Calculated properties

crystal  space group  system  functional  result  experiment
rock-salt ZrN  -  substitutional Li impurity at the Zr site, 6.25% Li substitution  AM05  near-Fermi-level density of states (DOS, window half-width ≈ 0.4 eV) 0.315 states/eV per atom  -
RbEuAsS3  P21/c  neutral H interstitial, 24-atom supercell  HISS  theoretical widest gap in the density of states around EF 1.975 eV; theoretical gap between the highest occupied and lowest unoccupied levels 0.224 eV; net μ_spin per cell 27 μB; maximum local spin moment 6.912 μB  undoped RbEuAsS3 (P21/c): band gap 2.0 eV
RbC  Pnma  neutral He interstitial, Rb-rich limit, 32-atom supercell  DFT-PBEsol  E_form 0.28 eV  -
HfNi2Si2  I4/mmm  substitutional Pd impurity at the Si site, 5.56% Pd substitution  DFT-PBEsol  near-Fermi-level density of states (DOS, window half-width ≈ 0.4 eV) 0.586 states/eV per atom  -